DFT results

crednerite CuMnO<sub>2</sub> by r2SCAN+D4 -> volume 11.4 Å³/atom; vs lab value: volume = 11.38 Å³/atom (diffraction)
zirconium dodecaboride (Fm-3m, no. 225) by r2SCAN0 -> volume 7.7 Å³/atom; vs lab value: volume = 7.82 Å³/atom (293 K, diffraction)